{"compound": "Ga₂PSb", "space_group": "Pmn2₁", "system": "(110) face, thickness t = 10.7 Å", "method": "MS2", "ionization energy [eV]": 5.03}
{"compound": "wurtzite CdSe", "space_group": "P63mc", "system": "(10-10) surface, 14.9 Å film", "method": "rSCAN", "ionization energy [eV]": 5.99, "measured": "CdSe (P63mc): ionisation energy = 6.62 eV (photoemission)"}
{"compound": "Si5GeP6", "system": "sheet", "method": "revTPSS", "remark": "doubtful: the result may have an error that comes from the set-up or the analysis", "ionization energy [eV]": 5.79}
{"compound": "Ta₂O₅", "space_group": "Cmmm", "system": "(010) face, thickness t = 19.7 Å", "method": "RPBE", "ionization energy [eV]": 5.32}
{"compound": "Al₂PAs", "space_group": "R3m", "system": "(11-20) face, thickness t = 5.9 Å", "method": "PBEsol+D3(BJ)", "ionization energy [eV]": 5.37}
{"compound": "LiCuS₂", "space_group": "Pnnm", "system": "(100) face, thickness t = 5.8 Å", "method": "PBEsol", "ionization energy [eV]": 6.34}
{"compound": "CaAl2Si2-type BaCd₂As₂", "system": "(10-11) face, thickness t = 7.1 Å", "method": "PBE", "ionization energy [eV]": 3.65}
{"compound": "SnPtS₄", "system": "freestanding sheet", "method": "PBE0@PBE", "ionization energy [eV]": 7.05}
{"compound": "MgZnO2", "space_group": "P-6m2", "system": "(11-20) surface, 5.2 Å film", "method": "LDA", "ionization energy [eV]": 5.25}
{"compound": "GaAlNAs", "space_group": "R3m", "system": "(11-20) surface, 5.4 Å film", "method": "r2SCAN", "ionization energy [eV]": 5.24}
{"compound": "zinc-blende SiGe", "space_group": "F-43m", "system": "(110) surface, 15.9 Å film, hydrogen-capped", "method": "HSE06@PBE", "ionization energy [eV]": 4.83}
{"compound": "W₃S₄Se₂", "space_group": "Cm", "system": "freestanding sheet, 2-layer slab", "method": "LAK", "remark": "doubtful", "ionization energy [eV]": 4.69}
{"compound": "Pb₃SSeTe", "space_group": "I4mm", "system": "(100) face, thickness t = 6.5 Å", "method": "PBE", "ionization energy [eV]": 4.38}
{"compound": "ZnBi2Se4", "space_group": "R-3m", "system": "sheet, 1 layer", "method": "PBE+D3(BJ)", "ionization energy [eV]": 5.54}
{"compound": "Mo₂S₃Se", "space_group": "P2₁/m", "system": "freestanding sheet, 2-layer slab", "method": "HSE06", "ionization energy [eV]": 6.13}
{"compound": "HfO2", "space_group": "P42/nmc", "system": "(100) surface, 21.6 Å film", "method": "rev-vdW-DF2", "ionization energy [eV]": 6.06}
{"compound": "3C-AlN", "system": "(110) face, thickness t = 9.3 Å", "method": "RPBE", "ionization energy [eV]": 5.57, "measured": "AlN (P63mc): ionisation energy = 9.5 eV (air-exposed epitaxial film, unchanged after sputter and anneal, synchrotron ARUPS)"}
{"compound": "InGaAlN3", "space_group": "P21", "system": "(001) surface, 9.8 Å film", "method": "PBE", "ionization energy [eV]": 6.03}
{"compound": "CaHfNP", "space_group": "R3m", "system": "(11-20) face, thickness t = 5.3 Å", "method": "LDA", "ionization energy [eV]": 4.00}
{"compound": "MgZrN₂", "space_group": "R-3m", "system": "(11-20) face, thickness t = 4.8 Å", "method": "HSE06", "ionization energy [eV]": 3.91}
{"compound": "MoSeTe", "space_group": "R3m", "system": "sheet, 3 layers", "method": "PBE+D3(BJ)", "remark": "doubtful", "ionization energy [eV]": 5.35}
{"compound": "Si2CGe", "space_group": "Pmn21", "system": "(100) surface, 6.7 Å film", "method": "LDA", "ionization energy [eV]": 5.05}
{"compound": "WSeTe", "space_group": "P-3m1", "system": "sheet, 3 layers", "method": "rVV10", "remark": "doubtful", "ionization energy [eV]": 4.95}
{"compound": "wakefieldite (YVO₄)", "system": "(100) face, thickness t = 7.1 Å", "method": "optB86b-vdW", "ionization energy [eV]": 7.48}